First-principles data

Within r²SCAN, Ti4RaO3N3 (I4/mmm, tetragonal) is found to have a ΔE_f of -2.51 eV atom⁻¹.

PbTa2O7 (C2/c) was studied in r²SCAN, where its shear modulus G equals 68 GPa and its modulus of elasticity equals 173 GPa.

the (116) MgGeN2 surface (I-42d, tetragonal) was studied in r²SCAN (remark: may be polar), where its surface energy γ equals 2.47 J m-2.

Within r2SCAN+rVV10, alpha-Bi2O3 is found to have an atomic volume of 17.5 Å³ per atom. In experiments on it, the volume is 16.47 Å³/atom (diffraction).

Ba2LaN2 (R-3m) was studied in r2SCAN+rVV10, where its mass density equals 5.40 g/cm³, its energy above the convex hull of competing phases equals 19 meV per atom, its atomisation energy per atom equals 4.66 eV atom⁻¹ and its electronic density of states at the Fermi level N(E_F) equals 0.43 per eV per atom.

Within r2SCAN+rVV10, Bi2S3 (P21/c) is found to have an atomic volume of 25.6 Å³ per atom. When Bi2S3 (Pnma) is measured, the volume is 24.91 Å³/atom (diffraction).

Within r²SCAN, Sc4GdCaO8 (Pmn2_1, orthorhombic) is found to have a bulk modulus B_0 of 164 GPa.

the (11-20) MgTlLiNaSbSe4 surface (R3m, rhombohedral) was studied in r²SCAN, where its surface energy γ equals 0.40 J m-2.

Within r²SCAN, Be2Te3O8 (C2/c, monoclinic) is found to have an atomic volume of 14.8 Å³ per atom.

CaNi3Al2 (P4/nmm) was studied in r²SCAN, where its magnetic moment equals 0.00 Bohr magnetons per atom.

the (10-12) TlGeAsO6 surface (P-31c, trigonal) was studied in HSE06, as a correction to r2SCAN+rVV10, where its HSE06 ionization potential equals 9.14 eV and its EA (HSE06) equals 6.64 eV.

Ti8C7 (P-1, triclinic) was studied in r²SCAN, where its ΔE_f equals -0.99 eV atom⁻¹.

A H interstitial defect (H(i)) in Be5Cu9AgSi5Te20 (I-4, tetragonal) was studied in r2SCAN+rVV10, against HSE06's band edges, where its depth ΔE of the deepest defect level from the closer of E_c and E_v equals 0.30 eV, its donor depth below E_c equals 0.91 eV, its E_A − E_V equals 0.30 eV and its formation energy of H_i⁺ at the VBM equals 1.37 eV.

Within r2SCAN+rVV10, Ag6Ba5C32 (P-31m, trigonal) is found to have a ΔE_f of -0.09 eV atom⁻¹.

Within r²SCAN, NbGa3Ba3Si2O14 (P321, trigonal) is found to have an atomic volume of 14.3 Å³ per atom.

Pd2BiTe3 (Cm, monoclinic) was studied in vdW-DF-cx, where its mass density equals 9.01 g/cm³, its energy above the convex hull of competing phases equals 14 meV per atom and its electronic density of states at the Fermi level N(E_F) equals 0.39 per eV per atom.

ZrSc7N8 (Fm-3m, cubic) was studied in r²SCAN, where its atomic volume equals 11.4 Å³ per atom.

InLiSe2 (Fd-3m, cubic) was studied in G₀W₀@r2SCAN (with r2SCAN's spin-orbit coupling added), where its computed G0W0+SOC direct band gap equals 2.08 eV and its computed difference between the direct and fundamental band gaps (G0W0+SOC) equals 0.12 eV.

Sn3GeSe4 (Pmc21) was studied in HSEsol, where its magnetic moment equals 0.00 Bohr magnetons per atom.

Na6O7C2 (R-3, rhombohedral) was studied in r²SCAN, where its magnetic moment equals 0.00 Bohr magnetons per atom.

the (0001) SnPtRh2 surface (R-3m, rhombohedral) was studied in r²SCAN, where its surface energy γ equals 1.29 J m-2.

V6Ba10O25 (P-6, hexagonal) was studied in HSE06, where its ΔE_f equals -2.96 eV atom⁻¹.

Within HSEsol, Na2Sb2HTe2O12F (Imm2, orthorhombic) is found to have a computed energy band gap of 3.15 eV.

the (10-14) ZrScAs2 surface (R-3m, rhombohedral) was studied in r²SCAN, where its work function φ equals 3.73 eV.